{"compound": "tetragonal Pd2YZn", "space_group": "P4/mmm", "method": "r²SCAN+rVV10", "cell volume per atom [A^3/atom]": 17.4}
{"compound": "tetragonal CuAg3", "space_group": "I4/mmm", "method": "TM", "near-Fermi-level density of states (DOS, window half-width ≈ 0.2 eV) [states/eV per atom]": 0.279, "mean magnitude of the group velocity on the Fermi surface [10⁵ m/s]": 12.49}
{"compound": "monoclinic TaRbSI2Cl2", "space_group": "C2", "method": "r2SCAN", "bulk modulus B_0 [GPa]": 7}
{"compound": "monoclinic Sc4AsSb2Bi", "space_group": "P2/m", "method": "LDA", "near-Fermi-level density of states (DOS, window half-width ≈ 0.2 eV) [states/eV per atom]": 0.197}
{"compound": "rhombohedral RbN3", "space_group": "R-3m", "method": "SG4", "remark": "without LO-TO splitting", "maximum zone-center phonon frequency (no LO-TO splitting) [cm⁻¹]": 2198, "lab value": "RbN3 (I4/mcm): highest zone-centre phonon = 2008 cm⁻¹ (infrared)"}
{"compound": "tetragonal CuCo3", "space_group": "P4/mmm", "method": "LDA", "cell volume per atom [A^3/atom]": 10.3}
{"compound": "tetragonal Sr4Ag3LiAs4", "space_group": "I-42m", "method": "r2SCAN", "hole effective mass m_h* harmonically averaged over directions [m0]": 0.159, "mixing energy relative to LiSrAs and AgSrAs in the P4/nmm structure [meV atom⁻¹]": -6.523}
{"compound": "monoclinic Cu2RbK3Sb2", "space_group": "Pm", "method": "r2SCAN", "frequency of the lowest Γ-point optical mode (negative values denote imaginary frequencies) [cm⁻¹]": 22.70}